Computed values

Ag3 F8 Te1 (space group C222, No. 21) by DFT (LDA) (remark: doubtful: it relaxed to a cell whose proportions differ from the given one's by over 8%) => density of states within about 0.4 eV of the Fermi level 0.414 states/eV per atom
Cu3 Zr5 (space group P4/mmm, No. 123) by MACE-MPA-0 (machine-learned potential) => formation energy -0.1 eV/atom
Cd3 Mg1 S3 Se1 (space group Amm2, No. 38) by DFT-HSE06 => mean electron effective mass 0.18 m_e
Au2 Ga2 La1 Mg2 (space group R-3m, No. 166) by LDA (VWN) => density of states within about 0.2 eV of the Fermi level 0.716 states/eV per atom
Cd4 Se2 Sn1 Te3 (space group R3m, No. 160) by PET-MAD-S 1.6 (machine-learned potential) (remark: without LO-TO splitting) => highest zone-center phonon frequency 148 cm-1
Fe3 Ge1 (space group Pm-3m, No. 221), under uniaxial strain of +2% in the [001] direction by DFT (LDA) => volume 11 Å³/atom; vs experiment: unstrained Fe3 Ge1 (P63/mmc): volume 12.21 Å³/atom (diffraction)
Bi2 Fe1 O6 (space group Pnnm, No. 58), at 10 gigapascals by DFT-r2SCAN => volume 13 Å³/atom
Mn2Cl2BrI (space group R3m), +1% uniaxial strain along [0001], other dimensions held by GW (G0W0@r2SCAN) => computed band gap 3.9 eV
Cu1 Ni1 Rh1 Ru1 (space group Cmm2, No. 35) by DFT-HSE06 => volume 13 Å³/atom
C20H14N4 (space group P-1, No. 2) by vdW-DF2 (remark: doubtful) => mean electron effective mass 3.10 m_e
Cl3 Pu1, atomically thin sheet by DFT-PBEsol (remark: doubtful) => work function 5.5 eV
Cu1 Mo1 Ti2 (space group Fm-3m, No. 225) by AM05 => computed band gap 0.0 eV
rhombohedral BaBiO3 (space group R-3), +3.6% shear strain between [0001] and [11-20] by DFT-r2SCAN => shear stress 1.385 GPa
Ga2Ge2Te7 (space group C2/m), on the lattice of Sc2Ge2Te7 by DFT-PBEsol => density of states within about 0.4 eV of the Fermi level 0.573 states/eV per atom
Pb4 Po3 Te1 (space group Pm-3m, No. 221) by DFT-r2SCAN => formation energy -0.4 eV/atom
Cs2 Na2 Ni1 Pd1 Se4 (space group Pmm2, No. 25) by DFT-r2SCAN => mean electron effective mass 0.62 m_e
Al1 Ca1 Li2 (space group P63/mmc, No. 194) by DFT-r2SCAN => volume 23 Å³/atom
Si1 Sn1 (space group I-4, No. 82), (001) plane strained biaxially by +1.6% by GFN1-xTB (tight binding) => energy relative to the unstrained cell 2.884 meV/atom, mean in-plane stress, positive in tension 1.101 GPa
Co1 Fe5 Rh2 (space group I4/mmm, No. 139) by DFT (LDA) => net magnetic moment 2.1 μB/atom
HfNbSe4 (space group P-3m1) by r2SCAN+rVV10 => lattice constant a 3.632 Å, lattice constant c 24.83 Å, density 6.875 g/cm³, mean distance to the nearest neighbour 2.635 Å
C1 Ge3 Ti5 (space group P63/mcm, No. 193) by N12 => volume 14 Å³/atom
Al3 Fe1 Sc4 (space group P4/mmm, No. 123), (001) plane strained biaxially by +2.4% by DFT-r2SCAN => volume 18 Å³/atom
N1 Sc2 (space group P63mc, No. 186) by rSCAN (remark: doubtful: it includes the strain energy of another functional's geometry) => formation energy -1.4 eV/atom
Al1 La1 O6 Sc1 Y1 (space group R3, No. 146), under uniaxial strain of -1.5% in the [11-20] direction by DFT-PBEsol => volume 12 Å³/atom